We ran r²SCAN on RbScHf2O6 [Amm2, no. 38] and found that its average volume per atom is 14 A^3/atom.

When GaB2N3 [Cmcm, no. 63] is calculated with rev-vdW-DF2, the average volume per atom is 10 A^3/atom.

We ran GGA-PBE on AlB2-type ZrB2 [P6/mmm] (-3.6% biaxial strain in the (0001) plane) and found that its average volume per atom is 10 A^3/atom. As measured, unstrained ZrB2 (P6/mmm) has a volume of 10.18 Å³/atom (diffraction).

We ran LDA on Li3Sb (lithium antimonide) [P4/mmm, no. 123] and found that its average volume per atom is 17 A^3/atom. In experiments on Li3Sb (Fm-3m), the volume is 17.75 Å³/atom (diffraction).